Computed values

| Crystal | Symmetry | experiment | Theory | Mean atomic volume [Å^3/atom] |
|---|---|---|---|---|
| CoPtCuAl₅ | P4mm, #99 | - | GGA-PBEsol | 14 |
| CrB-type NdPt | - | volume = 23.51 Å³/atom (diffraction) | GGA-PBEsol | 23 |
| Zr₂IrZn | P2₁/m, #11 | - | r²SCAN | 19 |
| InGa₃Sb₂Bi₂ | C2, #5 | - | GGA-PBEsol | 31 |
| Mg₃Cd₂BeS₃Te₃ | Cm, #8 | - | WC | 26 |
| Sr2Bi2O2S3 | C2/m | - | GGA-PBEsol | 22 |
| BaPt₂Cu₂Au | Cccm, #66 | - | r²SCAN+SOC | 19 |
| Zr₃MoC₂N₂ | Cm, #8 | - | SevenNet-l3i5 (machine-learned potential) | 12 |
| Fe₂Ni₃Cu | P4/mmm, #123 | - | GGA-PBEsol | 11 |
| Zr3Fe2CoGa3 | P-6 | - | r²SCAN | 15 |
| Ir₂₁Al₂Cd | Immm, #71 | - | GGA-PBEsol | 14 |
| Cs2NiCl5 | I4mm | - | r²SCAN | 33 |
| Ba₂SrCaO₄ | P4/mmm, #123 | - | DFT-LDA | 18 |
| La₂CSe | R-3m, #166 | - | GGA-PBEsol | 24 |
| Sc4PtCu2Ga | R-3m | - | GGA-PBEsol | 17 |
| In₃TiSn₂O₆ | C2/m, #12 | - | MACE-MPA-0 (machine-learned potential) | 16 |